Simulation summary

Crystal & Space group & System & Theory & Remark & Result & experiment \\
\hline
tetragonal Au3GaBi2 & I4/mmm & in the unit cell of Au3SnBi2 & optB88-vdW & doubtful & density of states within about 0.2 eV of the Fermi level 0.450 states/eV per atom & - \\
LiIn3As2Te2 & P-4m2 & - & r2SCAN & - & hole mass (harmonic mean over directions) 0.214 m_e & - \\
monoclinic YAgSe2 & P2/m & - & LDA & - & formation energy -1.2 eV/atom & - \\
La5AuS8 & I-4 & - & B1WC & - & theoretical band gap 1.8 eV & - \\
Heusler Co2MnSb & Fm-3m & - & r2SCAN & - & lowest optical phonon at the zone centre (negative if imaginary) 198.8 cm⁻¹ & - \\
tetragonal Nb3Mo2Rh & P4/mmm & - & r2SCAN & - & volume 16 Å³/atom & - \\
monoclinic In3AlGaSb5 & Cm & - & HSE06 & - & formation energy -0.2 eV/atom & - \\
TiRuGe & P-6m2 & - & PBEsol & - & resistivity times mean free path, ρλ (mean over directions) 8.079 10⁻¹⁶ Ω m²; resistivity times mean free path, ρλ (in the basal plane) 8.965 10⁻¹⁶ Ω m²; resistivity times mean free path, ρλ (along c) 6.745 10⁻¹⁶ Ω m²; Poisson's ratio (Hill average) 0.397; longitudinal speed of sound in a polycrystal 5.466 km/s; transverse speed of sound in a polycrystal 2.257 km/s & - \\
GaInF4 & C2/c & - & PBEsol & - & hole mass (harmonic mean over directions) 0.981 m_e; shear modulus (Hill average) 20.92 GPa; Young's modulus (Hill average) 52.96 GPa; Poisson's ratio (Hill average) 0.266; longitudinal speed of sound in a polycrystal 3.598 km/s & - \\
BaCu4As2 & Cmmm & - & r2SCAN & - & volume 18 Å³/atom & BaCu4As2 (R-3m): volume 18.09 Å³/atom (diffraction) \\
Ba3NiO4 & R-3c & +2.4% uniaxial strain along [11-20], other dimensions held & r2SCAN & doubtful: two programs disagree under PBEsol & energy relative to the unstrained cell 4.456 meV/atom & - \\
orthorhombic ReMoS4 & Amm2 & - & r²SCAN+rVV10 & - & density of states within about 0.2 eV of the Fermi level 0.507 states/eV per atom & - \\
monoclinic Al5P2SbAs2 & C2 & - & LDA & doubtful: it includes the strain energy of another functional's geometry & formation energy -0.4 eV/atom & - \\
hexagonal MgLaZn & P-62m & - & PET-OMat-S (machine-learned potential) & - & lowest optical phonon at the zone centre (negative if imaginary) 64.22 cm⁻¹ & - \\
Ti2Pt2GeSi & R3m & - & WC & - & formation energy -0.9 eV/atom & - \\
tetragonal GaSc4N5 & I4/m & - & PBEsol & - & theoretical smallest direct gap 1.314 eV & - \\
Al6N3PAs2 & P31m & - & PET-OMAD-S (machine-learned potential) & - & formation energy -0.6 eV/atom & - \\
triclinic CaAuF5 & P-1 & - & r2SCAN & - & volume 17 Å³/atom & - \\
orthorhombic NbTiMo4 & Cmmm & - & SevenNet-l3i5 (machine-learned potential) & - & shear modulus (Hill average) 41.97 GPa; Young's modulus (Hill average) 118.1 GPa; Poisson's ratio (Hill average) 0.407; longitudinal speed of sound in a polycrystal 5.474 km/s; transverse speed of sound in a polycrystal 2.172 km/s; elastic Debye temperature 288.9 K & - \\
tetragonal Ti2NbBi & P4/mmm & - & PBEsol & - & lowest optical phonon at the zone centre (negative if imaginary) 117.5 cm⁻¹ & - \\
hexagonal CdPbSSe & P-6m2 & in the unit cell of MgPbSSe & B1WC & - & theoretical smallest direct gap 1.353 eV & - \\
orthorhombic VRuRhPt & Pmmm & - & LDA & - & volume 13 Å³/atom & - \\
monoclinic Hg4SSe2Te & P2/m & - & PET-MAD-S 1.6 (machine-learned potential) & - & lowest optical phonon at the zone centre (negative if imaginary) -107.1 cm⁻¹ & - \\
tetragonal Cd4ZnTe5 & I-4m2 & - & r2SCAN & - & formation energy -0.6 eV/atom & - \\